Within DFT (PBEsol), tetragonal ordered Sn<sub>0.2</sub>Si<sub>0.8</sub>C (I-4) (remark: doubtful) is found to have an electron effective mass m* of 0.31 mₑ.

trigonal titanium disulphide (P-3m1) (on the lattice of HfS2) was studied in PBE+D3(BJ), where its incompressibility equals 14 GPa. In experiments on TiS2 (P-3m1), the bulk modulus is 45.9 GPa (by x-ray diffraction under pressure).

Within revPBE, α-sodium aluminum dioxide (+1% uniaxial strain along [1-100], other dimensions held) (remark: doubtful) is found to have a directionally averaged hole effective mass (harmonic mean) of 2.422 mₑ.

tetragonal Hf<sub>2</sub>MnNi (P4/mmm) was studied in MACE-MPA-0 (machine-learned potential) (remark: without LO-TO splitting), where its highest phonon wavenumber at q = 0 (without LO–TO splitting) equals 201 cm^-1.